First-principles data

1. copper fluoride CuF$_{2}$, nanosheet: HSEsol magnetic moment 0.33 μB per atom
2. barium cadmium antimonide BaCdSb$_{2}$ (space group I4/mmm), constrained to the BaMnSb$_{2}$ lattice: GGA-PBE mean distance to the nearest neighbour 3.136 Å, mean distance from the Cd site to its 4 nearest neighbours 2.936 Å
3. SiGe (space group Imm2), -2% biaxial strain in the (001) plane: GGA-PBE calculated band gap 0.00 eV; vs experiment: Si0.5Ge0.5 (alloy, amorphous): optical gap 1.45 eV (film, hydrogenated a-Si,Ge:H, about 50 at.% Ge, glow discharge, Tauc plot)
4. barium calcium niobium oxide BaCaNb$_{2}$O$_{6}$ (space group P4/mmm), [100] axis strained by +2.25%, remaining dimensions unchanged: AM05 calculated band gap 0.00 eV
5. silver copper oxide AgCu$_{3}$O$_{2}$ (space group R$\bar{3}$m), under 4 GPa pressure: GGA-PBEsol volume 13.2 Å³ per atom
6. Zr-Ag compound Zr$_{2}$Ag (space group I4/mmm): LDA (VWN) density of states within about 0.2 eV of the Fermi level 0.639 states/eV per atom, mean Fermi velocity 4.065 10⁵ m/s
7. ZnMgSSe (space group P3m1), +1.6% [0001] uniaxial strain: LDA (VWN) calculated smallest direct gap 1.657 eV
8. Sn-Al compound Sn$_{2}$Al (space group I4/mmm): DFT-LDA volume 22.9 Å³ per atom
9. Ga$_{3}$InN$_{3}$As (space group Amm2): GFN1-xTB (tight binding) volume 16.1 Å³ per atom
10. zinc cadmium oxide ZnCdO$_{2}$ (space group P4/mmm): MACE-MPA-0 (machine-learned potential) (remark: without LO-TO splitting) highest zone-center phonon 452 cm⁻¹
11. GeSiO4 (space group I-4m2), on the lattice of SnSiO4: GGA-PBEsol (remark: doubtful) hole mass (harmonic mean over directions) 3.994 m_e
12. Si$_{2}$GeO$_{6}$ (space group C222), [100] axis strained by +2.4%, remaining dimensions unchanged: LAK calculated band gap 5.08 eV
13. HfSiC2 (space group P3m1): DFT-LDA (remark: doubtful) mean electronic relative permittivity 11.71, long-wavelength refractive index (mean over directions) 3.422
14. delafossite ScCuO$_{2}$ (space group R$\bar{3}$m), under 6 GPa pressure: MS2 volume 12.3 Å³ per atom; vs experiment: ScCuO2 (R-3m) at ambient pressure: volume 12.75 Å³/atom (diffraction)
15. niobium tungsten chromium nitride NbWCr$_{2}$N$_{2}$ (space group P4/nmm), ordering with P4/nmm symmetry, 50% of pairs unlike: GGA-PBE formation energy -0.45 eV per atom
16. Ti2PtNiSi2 (space group Pmn21): rev-vdW-DF2 density of states within about 0.4 eV of the Fermi level 0.477 states/eV per atom
17. cadmium zinc telluride CdZn$_{7}$Te$_{8}$ (space group R3m), (0001) in-plane biaxial strain of +2%, no out-of-plane cell relaxation: GGA-PBE hole mass (harmonic mean over directions) 0.247 m_e, energy relative to the unstrained cell 6.765 meV/atom, mean in-plane stress, positive in tension 1.818 GPa
18. CaCuPbO4 (space group I4mm): GGA-PBEsol density 7.372 g/cm³, mean distance to the nearest neighbour 2.024 Å, lattice constant a 3.770 Å, lattice constant c 11.88 Å, mean distance from the Ca site to its 9 nearest neighbours 2.569 Å
19. MgGe2SnTe5 (space group P3m1), -0.5% uniaxial strain along [0001]: DFT-LDA calculated band gap 0.00 eV
20. Fe-Co-Pd-Ni compound Fe$_{5}$Co$_{2}$PdNi$_{2}$ (space group P4/mmm), under 4 GPa pressure: vdW-DF-cx magnetic moment 1.87 μB per atom
21. Pd-Ni compound PdNi$_{3}$ (space group Cmmm): PET-OMat-S (machine-learned potential) bulk modulus 189 GPa
22. As$_{2}$P$_{5}$I$_{3}$ (space group Cm): DFT-LDA (remark: doubtful) density of states within about 0.2 eV of the Fermi level 0.261 states/eV per atom
23. Ni$_{8}$SiGe$_{3}$ (space group P$\bar{6}$m2): GGA-PBE lattice constant a 4.001 Å, lattice constant c 10.15 Å, density 8.442 g/cm³, mean distance to the nearest neighbour 2.377 Å
24. Ba2YTaO6 (space group P4/mmm), +1% uniaxial strain along [110]: HSE06@PBE calculated band gap 4.31 eV; vs experiment: unstrained Ba2YTaO6 (Fm-3m): band gap 4.6 eV (powder, diffuse reflectance)
25. CdI2-type HfSe$_{2}$, +3.6% shear, axes [11$\bar{2}$0] and [0001]: rev-vdW-DF2 (remark: without LO-TO splitting) highest zone-center phonon 212 cm⁻¹
26. Ba-Cd-La compound BaCd$_{4}$La (space group F$\bar{4}$3m), -1.5% [001] uniaxial strain: PET-OMAD-S (machine-learned potential) energy relative to the unstrained cell 0.979 meV/atom, uniaxial stress, positive in tension -0.799 GPa
27. magnesium zinc oxide MgZnO$_{2}$ (space group P3m1), under 2.5 GPa pressure: DFT-LDA mean electronic relative permittivity 3.769, long-wavelength refractive index (mean over directions) 1.941
28. Al$_{5}$P$_{2}$As$_{3}$ (space group R3m), (0001) biaxial strain, ε = +1%: GGA-PBE static dielectric constant 11.2
29. sodium lithium nickel oxide NaLiNi$_{2}$O$_{4}$ (space group C2/m), (001) biaxial strain, ε = -1%: GGA-PBE longest distance from Li to its first shell of neighbours 2.257 Å, strain normal to the (001) plane 0.973 %
30. SnGe$_{2}$Si$_{3}$N$_{8}$ (space group C2), (001) biaxial strain, ε = -2%: GGA-PBEsol energy relative to the unstrained cell 12.17 meV/atom, mean in-plane stress, positive in tension -8.834 GPa
31. hafnium platinum sulfide HfPtS$_{4}$ (space group P2/m): PBE+D3(BJ) density 6.999 g/cm³, mean distance to the nearest neighbour 2.445 Å, lattice constant a 5.635 Å, lattice constant b 3.595 Å, lattice constant c 5.881 Å, β of the conventional cell 92.21 °
32. Cu-Al compound CuAl$_{3}$ (space group P$\bar{3}$m1): rSCAN density of states within about 0.2 eV of the Fermi level 0.319 states/eV per atom, mean Fermi velocity 10.55 10⁵ m/s